Task: estimate the DFT-PBEsol result for Ca₂MoSeO₈ in I-4 (1 + 1 superlattice) (remark: doubtful).
Answer: hole mass (harmonic mean over directions) 3.543 m_e

Task: estimate the Stillinger-Weber (force field) result for ordered ZnS₀.₅Te₀.₂₅Se₀.₂₅ in I-4 (1 + 1 superlattice).
Answer: elastic Debye temperature 315.6 K

Task: estimate the mBJ result for LiTaFeSn in F-43m.
Answer: electron effective mass 0.47 electron masses

Task: estimate the DFT-PBEsol result for BeCu2SiS4 in Amm2.
Answer: formation energy -0.59 eV per atom

Task: estimate the r2SCAN+SOC result for Ti₄WRu₃ in P4/mmm.
Answer: volume 14.8 Å³ per atom

Task: estimate the PET-OMat-S (machine-learned potential) result for hexagonal hafnium diboride.
Answer: volume 10.0 Å³ per atom
As measured, it has a volume of 9.90 Å³/atom (diffraction).

Task: estimate the r2SCAN+SOC result for VPdIr₂Pt₂ in Cm (2 + 2 superlattice) (remark: doubtful: it includes the strain energy of another functional's geometry).
Answer: formation energy -0.22 eV per atom

Task: estimate the WC result for Y2N in P63mc.
Answer: theoretical band gap 0.00 eV

Task: estimate the r2SCAN+D3(BJ)-ATM+SOC result for ordered Mo₃Mg₀.₅Cd₀.₅ in Pm-3 (1 + 1 superlattice).
Answer: formation energy 0.30 eV per atom

Task: estimate the DFT-PBEsol result for MoPdPt in Cmme (2 + 2 superlattice).
Answer: density of states within about 0.4 eV of the Fermi level 0.736 states/eV per atom, shear modulus (Hill average) 118.4 GPa, Young's modulus (Hill average) 308.1 GPa, Poisson's ratio (Hill average) 0.301, longitudinal speed of sound in a polycrystal 5.290 km/s and transverse speed of sound in a polycrystal 2.821 km/s

Task: estimate the DFT-r2SCAN result for TaNiPt in C2/m (2 + 2 superlattice).
Answer: volume 14.8 Å³ per atom

Task: estimate the DFT-HSE06 result for LiAuS in Cmcm.
Answer: theoretical band gap 1.98 eV

Task: estimate the DFT-HSE06 result for Ca₂MgBeSb₂H₂ in P3m1 (1 + 1 superlattice).
Answer: density 3.756 g/cm³, mean distance to the nearest neighbour 2.115 Å, lattice constant a 4.327 Å, lattice constant c 9.788 Å, mean distance from Be to its nearest neighbour 1.439 Å and mean distance from Mg to its nearest neighbour 1.879 Å

Task: estimate the DFT-PBEsol result for HfSc2Au in P4/mmm.
Answer: formation energy -0.39 eV per atom

Q: What does SevenNet-l3i5 (machine-learned potential) give for Ba₂Sr₂AgAuO₄F₂ in C2/m (4 + 4 superlattice)?
A: The volume is 21.7 Å³ per atom.

Task: estimate the WC result for AgNiIn₂ in P-6m2.
Answer: formation energy 0.12 eV per atom